Crystal  Symmetry  Functional  Volume per atom [Å³ per atom]  lab value
InLi2Mg  I4/mmm  SevenNet-l3i5 (machine-learned potential)  18.9  -
Nb  Im-3m  PBE  18.1  volume = 18.56 Å³/atom (diffraction)
ordered Sc0.6Ga0.4N  C2/m  PET-OMAD-S (machine-learned potential)  10.5  -
PbGe5  P2_1  SCAN  23.2  -
SnGe2N4  P2_1/m  r2SCAN  13.7  -
Sb2Se2Te  R3m  PET-MAD-S 1.6+D3(BJ) (machine-learned potential)  28.9  volume = 28.79 Å³/atom (diffraction)
HfSnO4  Cmmm  r2SCAN  12.3  -
Cu2Ag3Cl5  C2/m  PBE  22.3  -